Computed values

MnBi2Te4 (manganese bismuth telluride) (P-1, #2), neutral bismuth monovacancy (VBi) (7-fold site), 28-atom cell
functional: PBEsol+DMFT
remark: not the ground state
maximum dynamically screened moment of a d shell in the paramagnetic state: 4.743 Bohr magnetons
largest equal-time local magnetic moment of any d shell: 4.771 Bohr magnetons

Nb8CN4 (P4/mmm, #123)
functional: DFT-PBEsol
DOS within ~0.4 eV of E_F: 0.580 states/eV per atom
modulus of rigidity (Hill average): 131.6 GPa
E_VRH: 340.9 GPa
elastic stiffness c11: 576.0 GPa
elastic stiffness c12: 140.3 GPa
elastic stiffness c13: 137.4 GPa

Nb-W compound Nb11W (Immm, #71), neutral niobium monovacancy (VNb) (site 5 of 5), 36-atom cell, Nb-rich
functional: PET-OMat-S (machine-learned potential)
E_form: 2.96 eV

L12 NbCo3 (Pm-3m)
functional: BEEF-vdW
DOS within ~0.4 eV of E_F: 1.110 states/eV per atom

AgCu2TiS4 (silver copper titanium sulfide) (I-42m, #121)
functional: DFT (r2SCAN)
cell length a: 5.413 Å
c-axis length: 10.76 Å

Y-Cu-Zn compound Y3CuZn2 (P4/mmm, #123), (110) surface plane, 9.8 Å film
functional: hybrid DFT (HSE06)
workfunction: 3.41 eV

WMo4S4Se6, substitutional bromine impurity at the selenium site (BrSe) (site 1 of 6) in a sheet, 1 in 12
functional: HISS
theoretical maximum bandgap in the neighbourhood of the Fermi energy: 1.178 eV
theoretical highest occupied to lowest unoccupied eigenvalue gap: 0.000 eV

BiTaO4 (bismuth tantalum oxide) (P-1, #2), substitutional zirconium impurity at the tantalum site (ZrTa) (site 2 of 2), 1 in 4
functional: hybrid DFT (HSE06)
theoretical maximum bandgap in the neighbourhood of the Fermi energy: 2.864 eV
theoretical highest occupied to lowest unoccupied eigenvalue gap: 0.828 eV
total spin moment per cell: 1 Bohr magnetons
largest single-site spin moment (m_max): 0.237 Bohr magnetons
measured: undoped BiTaO4 (P-1): band gap 2.77 eV (powder, UV-visible diffuse reflectance)

Y4InSnC2 (P-6m2), neutral Sn interstitial, 32-atom cell, from the pure elements
functional: DFT (LDA)
remark: doubtful: it includes the strain energy of another functional's geometry
E_form: -1.72 eV

Sb2S2Te (R-3m, #166)
functional: rMS-RPBEl
directional harmonic mean hole mass ⟨1/m_h*⟩⁻¹: 0.617 m₀

MgS2 (magnesium sulfide) (R-3m, #166), (11-20) surface plane, 9.8 Å film
functional: DFT (r2SCAN)
surface energy γ: 0.68 J m-2

Ti-Rh compound Ti2Rh3 (I4/mmm, #139), (001) surface plane, 14.9 Å film
functional: hybrid DFT (HSE06)
DOS within ~0.2 eV of E_F: 0.439 states/eV per atom

Hf2PtSe3Te3, substitutional sulfur impurity at the selenium site (SSe) (site 2 of 3) in a sheet, 1 in 9
functional: DFT-PBEsol
remark: doubtful
ionization energy: 4.74 eV

VSn2NbS8 (vanadium tin niobium sulfide) (P2/m, #10)
functional: rVV10
DOS within ~0.4 eV of E_F: 0.326 states/eV per atom
spin polarisation of the electronic states near the Fermi level: 64.63 %
largest single-site spin moment (m_max): 1.496 Bohr magnetons

KNa4I5 (potassium sodium iodide) (Immm, #71), substitutional cesium impurity at the potassium site (CsK), 1 in 5
functional: DFT (LDA)
remark: doubtful: it includes the strain energy of another functional's geometry
energy of substitution: 0.30 eV

Sr-Pt-Pd-Al compound Sr2Pt3PdAl4 (P-4m2, #115), neutral platinum-on-aluminum antisite (PtAl) (site 1 of 3), 30-atom cell, from the pure elements
functional: DFT (r2SCAN)
E_form: 0.77 eV

Ti2C (titanium carbide) (P-3m1, #164), (10-10) surface plane, 10.5 Å film
functional: DFT-PBEsol
surface energy γ: 2.76 J m-2

CuMo15N16 (copper molybdenum nitride) (P3m1, #156)
functional: DFT-PBEsol
DOS within ~0.4 eV of E_F: 0.438 states/eV per atom

Sc-Hf-Rh-Zn compound ScHf2Rh4Zn (R-3m, #166), (10-10) surface plane, 3.9 Å film
functional: HSE12s
DOS within ~0.2 eV of E_F: 0.433 states/eV per atom

Cd2HgZn2Se5 (cadmium mercury zinc selenide) (R3m, #160), (11-20) surface plane, 6.3 Å film
functional: hybrid DFT (HSE06)
theoretical minimum direct band gap: 2.225 eV

AgAuIn2Te8 (silver gold indium telluride) (P-1, #2)
functional: hybrid DFT (HSE06)
heat of formation: -0.13 eV/atom

TaRhP (tantalum rhodium phosphide) (Pnma, #62), (001) surface plane, 10.7 Å film
functional: DFT (r2SCAN)
mean distance to the closest neighbouring atom: 2.420 Å
height difference between the highest and lowest nuclei in the film: 9.313 Å
minimum nearest-neighbour distance: 2.282 Å

Ti-Ni-Cu compound Ti2Ni3Cu (P-3m1, #164)
functional: TASK
DOS within ~0.2 eV of E_F: 0.788 states/eV per atom

Sc2IrO6 (scandium iridium oxide) (P4_2/mnm, #136), neutral oxygen monovacancy (VO) (site 1 of 2), 36-atom cell
functional: DFT-PBEsol
DOS within ~0.4 eV of E_F: 0.626 states/eV per atom